Calculated properties

Zn2MnI6 (space group No. 162) by r2SCAN+rVV10 -> D_calc 5.394 g/cc, mean nearest-neighbor separation 2.848 Å, length of lattice vector a 7.038 Å, lattice constant c 6.797 Å, average distance from the Zn site to its 6 nearest neighbors 2.843 Å
Ca4ClF7 (space group No. 6) by r2SCAN -> D_calc 2.973 g/cc, mean nearest-neighbor separation 2.292 Å, length of lattice vector a 6.140 Å, lattice parameter b 3.718 Å, lattice constant c 8.136 Å, conventional-cell β 98.62 degrees
BiP3S6 (space group No. 11) by r2SCAN+D3(BJ) -> D_calc 3.748 g/cc, mean nearest-neighbor separation 2.252 Å, length of lattice vector a 11.55 Å, lattice parameter b 3.524 Å, lattice constant c 11.62 Å, conventional-cell β 112.2 degrees
KMgBN2 (space group No. 119) by r2SCAN -> D_calc 1.841 g/cc, mean nearest-neighbor separation 1.780 Å, length of lattice vector a 4.518 Å, lattice constant c 9.034 Å, average distance from the K site to its 4 nearest neighbors 2.438 Å
C40 TiSi2 (space group No. 180) by r2SCAN -> D_calc 4.119 g/cc, mean nearest-neighbor separation 2.563 Å, length of lattice vector a 4.707 Å, lattice constant c 6.557 Å, average distance from the Ti site to its 10 nearest neighbors 2.665 Å [lab value: TiSi2 (Fddd): density 4.13 g/cm³ (pycnometry); TiSi2 (P6422): a = 4.69, c = 6.49 Å (film, Bragg-Brentano X-ray diffraction)]
AgHg2GaSeS3 (space group Cm) by r2SCAN -> D_calc 6.381 g/cc, mean nearest-neighbor separation 2.403 Å, length of lattice vector a 8.367 Å, lattice parameter b 8.326 Å, lattice constant c 6.982 Å, conventional-cell β 126.2 degrees
Sn2S3Te (space group Pmn21) by r2SCAN+D3(BJ) -> D_calc 4.933 g/cc, mean nearest-neighbor separation 2.625 Å, length of lattice vector a 3.791 Å, lattice parameter b 6.498 Å, lattice constant c 12.61 Å, mean separation ⟨d⟩ between tellurium and its 3 closest neighbors 2.860 Å
Ta2Nb2W4B3C (space group No. 8) by r2SCAN -> D_calc 13.54 g/cc, mean nearest-neighbor separation 2.167 Å, length of lattice vector a 9.759 Å, lattice parameter b 6.232 Å, lattice constant c 7.184 Å, conventional-cell β 131.8 degrees
YSn (space group No. 63) by r2SCAN -> D_calc 6.258 g/cc, mean nearest-neighbor separation 3.066 Å, length of lattice vector a 4.491 Å, lattice parameter b 11.42 Å, lattice constant c 4.295 Å, average distance from the Sn site to its 9 nearest neighbors 3.178 Å
TaMoAu2 (space group No. 65) by PBEsol -> D_calc 17.02 g/cc, mean nearest-neighbor separation 2.763 Å, length of lattice vector a 5.526 Å, lattice parameter b 8.535 Å, lattice constant c 2.775 Å, average distance from the Au site to its 12 nearest neighbors 2.854 Å
Mo5W (space group No. 12) by PBEsol -> D_calc 11.93 g/cc, mean nearest-neighbor separation 2.713 Å, length of lattice vector a 9.915 Å, lattice parameter b 3.131 Å, lattice constant c 6.270 Å, conventional-cell β 108.4 degrees
PbZnSSe (space group No. 186) by r2SCAN -> D_calc 5.635 g/cc, mean nearest-neighbor separation 2.511 Å, length of lattice vector a 4.054 Å, lattice constant c 15.89 Å, average distance from the Pb site to its 4 nearest neighbors 2.897 Å
SrCd2O3 (space group Immm) by r2SCAN -> D_calc 6.681 g/cc, mean nearest-neighbor separation 2.285 Å, length of lattice vector a 3.397 Å, lattice parameter b 4.573 Å, lattice constant c 11.53 Å, average distance from the Cd site to its 5 nearest neighbors 2.267 Å
Sb2AlP2As (space group P-3m1) by PBEsol -> D_calc 5.530 g/cc, mean nearest-neighbor separation 2.694 Å, length of lattice vector a 3.852 Å, lattice constant c 9.521 Å, average distance from the Sb site to its 6 nearest neighbors 2.813 Å
Hf2Se2TeS (space group No. 6) by r2SCAN+D3(BJ) -> D_calc 7.063 g/cc, mean nearest-neighbor separation 2.637 Å, mean separation ⟨d⟩ between tellurium and its 3 closest neighbors 2.876 Å, mean separation ⟨d⟩ between sulfur and its 3 closest neighbors 2.545 Å
Cs2P2SO5 (space group No. 44) by HSE06 -> D_calc 2.898 g/cc, mean nearest-neighbor separation 1.939 Å, length of lattice vector a 6.840 Å, lattice parameter b 8.658 Å, lattice constant c 8.511 Å, nearest-neighbor distance averaged over S atoms 2.130 Å